Computed values

Co₇GeB₁₆O₃₂ (C2)
functional: r2SCAN+U
magnetic moment: 0.05 μ_B/atom

orthorhombic TiGdO₃
functional: hybrid DFT (HSE06)
maximum local moment m_max: 6.86 Bohr magnetons
saturation magnetization: 1.19 T
energy of the lowest non-ferromagnetic order relative to the ferromagnetic state: -15 meV per magnetic atom
experiment: saturation moment per atom = 1.2 μB (single crystal, magnetometry)